At the DFT-r2SCAN level, K$_{2}$ZrF$_{6}$ [C2/c, #15] shows a modulus of elasticity in shear of 22.1 GPa, a Young's modulus of elasticity of 57.3 GPa, a Poisson coefficient of 0.30, a density of 3.64 g/cc, a K of 45.9 GPa and a universal anisotropy index A^U of 0.76. Experiment gives it a density of 3.48 g/cm³ (298 K).
According to r2SCAN+rVV10, Y$_{8}$GeTe$_{3}$Se$_{3}$ [R$\bar{3}$m, #166] has a modulus of elasticity in shear of 38.2 GPa, a Young's modulus of elasticity of 96.2 GPa, a Poisson coefficient of 0.26, a density of 5.64 g/cc, a K of 66.1 GPa and a universal anisotropy index A^U of 1.1.
At the r2SCAN+U level, LiV$_{2}$O$_{5}$ [Pmn2$_{1}$, #31] shows a modulus of elasticity in shear of 30.5 GPa, a Young's modulus of elasticity of 78.6 GPa, a Poisson coefficient of 0.29, a density of 3.32 g/cc, a K of 45.7 GPa and a universal anisotropy index A^U of 2.0.
At the r2SCAN+rVV10 level, TlOsBr$_{6}$ [C2/c, #15] shows a modulus of elasticity in shear of 5.4 GPa, a Young's modulus of elasticity of 14.4 GPa, a Poisson coefficient of 0.33, a density of 5.97 g/cc, a K of 13.9 GPa and a universal anisotropy index A^U of 3.8.
At the DFT-r2SCAN level, wurtzite BeO shows a modulus of elasticity in shear of 167 GPa, a Young's modulus of elasticity of 402 GPa, a Poisson coefficient of 0.20, a density of 3.03 g/cc, a K of 225 GPa and a universal anisotropy index A^U of 0.07. As measured, it has a shear modulus of 165.33 GPa (wurtzite, 298 K, Hill average of single-crystal elastic constants, ultrasonic pulse), a Young's modulus of 350 GPa (ceramic, 99.5% BeO), a Poisson's ratio of 0.201 (isotropic average of measured elastic constants), a density of 3.02 g/cm³ (bromellite) and a bulk modulus of 220.1 GPa (wurtzite).
According to DFT-r2SCAN, ScZrCu$_{2}$ [P4/mmm, #123] has a modulus of elasticity in shear of 38.3 GPa, a Young's modulus of elasticity of 103 GPa, a Poisson coefficient of 0.34, a density of 6.38 g/cc, a K of 108 GPa and a universal anisotropy index A^U of 0.16.
According to DFT-r2SCAN, CuNbO3 [P21/c] has a modulus of elasticity in shear of 52.5 GPa, a Young's modulus of elasticity of 144 GPa, a Poisson coefficient of 0.37, a density of 6.14 g/cc, a K of 181 GPa and a universal anisotropy index A^U of 0.72.
According to DFT-r2SCAN, SrLa$_{2}$Pd$_{4}$Ge$_{4}$ [Immm, #71] has a modulus of elasticity in shear of 31.1 GPa, a Young's modulus of elasticity of 83.9 GPa, a Poisson coefficient of 0.35, a density of 7.57 g/cc, a K of 89.1 GPa and a universal anisotropy index A^U of 0.24.
At the r2SCAN+rVV10 level, C8H20N6O4S2 [P-1] shows a modulus of elasticity in shear of 9.8 GPa, a Young's modulus of elasticity of 24.8 GPa, a Poisson coefficient of 0.27, a density of 1.55 g/cc, a K of 16.5 GPa and a universal anisotropy index A^U of 1.4.
According to DFT-r2SCAN, AgCuPO$_{4}$ [I$\bar{4}$, #82] has a modulus of elasticity in shear of 29.8 GPa, a Young's modulus of elasticity of 78.9 GPa, a Poisson coefficient of 0.32, a density of 4.94 g/cc, a K of 52.2 GPa and a universal anisotropy index A^U of 2.3.
At the DFT-r2SCAN level, Y$_{3}$Ni$_{2}$PdIn$_{3}$ [P$\bar{6}$2m, #189] shows a modulus of elasticity in shear of 34.5 GPa, a Young's modulus of elasticity of 92.1 GPa, a Poisson coefficient of 0.34, a density of 7.44 g/cc, a K of 93.2 GPa and a universal anisotropy index A^U of 1.0.
At the DFT-r2SCAN level, FeSeS [P213] shows a modulus of elasticity in shear of 123 GPa, a Young's modulus of elasticity of 285 GPa, a Poisson coefficient of 0.16, a density of 6.35 g/cc, a K of 138 GPa and a universal anisotropy index A^U of 0.23.
According to r2SCAN+U, Sr$_{7}$Mn$_{4}$O$_{15}$ [P2$_{1}$/c, #14] has a modulus of elasticity in shear of 66.6 GPa, a Young's modulus of elasticity of 168 GPa, a Poisson coefficient of 0.26, a density of 5.23 g/cc, a K of 115 GPa and a universal anisotropy index A^U of 0.16.
At the DFT-r2SCAN level, Ti$_{4}$V$_{2}$Mo$_{5}$ [P$\bar{1}$, #2] shows a modulus of elasticity in shear of 55.1 GPa, a Young's modulus of elasticity of 150 GPa, a Poisson coefficient of 0.36, a density of 7.55 g/cc, a K of 174 GPa and a universal anisotropy index A^U of 0.38.
At the r2SCAN+rVV10 level, SnSe2 [Fd-3m] shows a modulus of elasticity in shear of 25.2 GPa, a Young's modulus of elasticity of 62.4 GPa, a Poisson coefficient of 0.24, a density of 5.77 g/cc, a K of 40.1 GPa and a universal anisotropy index A^U of 0.49. Experiment gives SnSe2 (trigonal, P-3m1) a density of 6.01 g/cm³.
At the DFT-r2SCAN level, SrHg$_{2}$ [P6/mmm, #191] shows a modulus of elasticity in shear of 15.5 GPa, a Young's modulus of elasticity of 40.8 GPa, a Poisson coefficient of 0.32, a density of 9.45 g/cc, a K of 33.3 GPa and a universal anisotropy index A^U of 0.64.
According to DFT-r2SCAN, La2NiCu3 [Pmm2] has a modulus of elasticity in shear of 12.4 GPa, a Young's modulus of elasticity of 35.3 GPa, a Poisson coefficient of 0.42, a density of 7.21 g/cc, a K of 74.2 GPa and a universal anisotropy index A^U of 1.8.
At the DFT-r2SCAN level, La$_{3}$Ag$_{2}$Au [Cmmm, #65] shows a modulus of elasticity in shear of 17.3 GPa, a Young's modulus of elasticity of 47.3 GPa, a Poisson coefficient of 0.37, a density of 8.37 g/cc, a K of 60.5 GPa and a universal anisotropy index A^U of 0.20.
According to DFT-r2SCAN, ordered Mg$_{0.75}$Zn$_{0.25}$S [P$\bar{4}$3m, #215] has a modulus of elasticity in shear of 23.5 GPa, a Young's modulus of elasticity of 62.9 GPa, a Poisson coefficient of 0.34, a density of 2.53 g/cc, a K of 63.9 GPa and a universal anisotropy index A^U of 1.2.
According to r2SCAN+rVV10, C$_{22}$H$_{20}$N$_{2}$O$_{3}$ [P1, #1] has a modulus of elasticity in shear of 4.4 GPa, a Young's modulus of elasticity of 11.8 GPa, a Poisson coefficient of 0.34, a density of 1.37 g/cc, a K of 11.9 GPa and a universal anisotropy index A^U of 2.8.
At the DFT-r2SCAN level, Sr$_{7}$Al$_{4}$Si$_{9}$ [Fmm2, #42] shows a modulus of elasticity in shear of 35.4 GPa, a Young's modulus of elasticity of 86.1 GPa, a Poisson coefficient of 0.22, a density of 3.21 g/cc, a K of 50.3 GPa and a universal anisotropy index A^U of 0.08.
According to r2SCAN+rVV10, Sr$_{2}$ZnP$_{2}$ [Cmc2$_{1}$, #36] has a modulus of elasticity in shear of 29.5 GPa, a Young's modulus of elasticity of 74.4 GPa, a Poisson coefficient of 0.26, a density of 4.02 g/cc, a K of 51.2 GPa and a universal anisotropy index A^U of 1.1.
According to r2SCAN+U, Na2Ni(SeO4)2·2H2O [P-1] has a modulus of elasticity in shear of 26.2 GPa, a Young's modulus of elasticity of 67.0 GPa, a Poisson coefficient of 0.28, a density of 3.51 g/cc, a K of 48.6 GPa and a universal anisotropy index A^U of 0.72.
According to r2SCAN+rVV10, RhVTe4 [Cm] has a modulus of elasticity in shear of 19.2 GPa, a Young's modulus of elasticity of 49.8 GPa, a Poisson coefficient of 0.30, a density of 7.31 g/cc, a K of 36.6 GPa and a universal anisotropy index A^U of 2.4.
According to r2SCAN+rVV10, C$_{5}$H$_{6}$N$_{6}$S$_{4}$ [P$\bar{1}$, #2] has a modulus of elasticity in shear of 7.3 GPa, a Young's modulus of elasticity of 18.9 GPa, a Poisson coefficient of 0.30, a density of 1.88 g/cc, a K of 14.4 GPa and a universal anisotropy index A^U of 3.2.
At the DFT-r2SCAN level, Mn2Pd8In [C2/m] shows a modulus of elasticity in shear of 55.3 GPa, a Young's modulus of elasticity of 149 GPa, a Poisson coefficient of 0.34, a density of 10.6 g/cc, a K of 158 GPa and a universal anisotropy index A^U of 0.92.
According to DFT-r2SCAN, BaPd$_{5}$Si$_{2}$ [Immm, #71] has a modulus of elasticity in shear of 39.9 GPa, a Young's modulus of elasticity of 105 GPa, a Poisson coefficient of 0.32, a density of 8.35 g/cc, a K of 91.6 GPa and a universal anisotropy index A^U of 0.56.
At the DFT-r2SCAN level, LaRhGe$_{2}$ [Cmcm, #63] shows a modulus of elasticity in shear of 42.6 GPa, a Young's modulus of elasticity of 113 GPa, a Poisson coefficient of 0.32, a density of 7.76 g/cc, a K of 106 GPa and a universal anisotropy index A^U of 0.32.
According to r2SCAN+U, BaCo2F6 [P-31m] has a modulus of elasticity in shear of 21.0 GPa, a Young's modulus of elasticity of 57.3 GPa, a Poisson coefficient of 0.36, a density of 4.33 g/cc, a K of 68.6 GPa and a universal anisotropy index A^U of 1.6.
At the DFT-r2SCAN level, BaSrCr2O8 [R-3] shows a modulus of elasticity in shear of 18.6 GPa, a Young's modulus of elasticity of 49.4 GPa, a Poisson coefficient of 0.33, a density of 4.13 g/cc, a K of 46.3 GPa and a universal anisotropy index A^U of 2.3.
According to r2SCAN+U, MnAlF5 [Cmcm] has a modulus of elasticity in shear of 41.4 GPa, a Young's modulus of elasticity of 109 GPa, a Poisson coefficient of 0.31, a density of 3.47 g/cc, a K of 93.4 GPa and a universal anisotropy index A^U of 1.2. In the lab, MnAlF5 (Ama2) shows a density of 3.52 g/cm³ (pycnometry).
At the DFT-r2SCAN level, Fe$_{3}$Rh$_{4}$Zn [Pmmm, #47] shows a modulus of elasticity in shear of 101 GPa, a Young's modulus of elasticity of 261 GPa, a Poisson coefficient of 0.29, a density of 9.99 g/cc, a K of 210 GPa and a universal anisotropy index A^U of 0.28.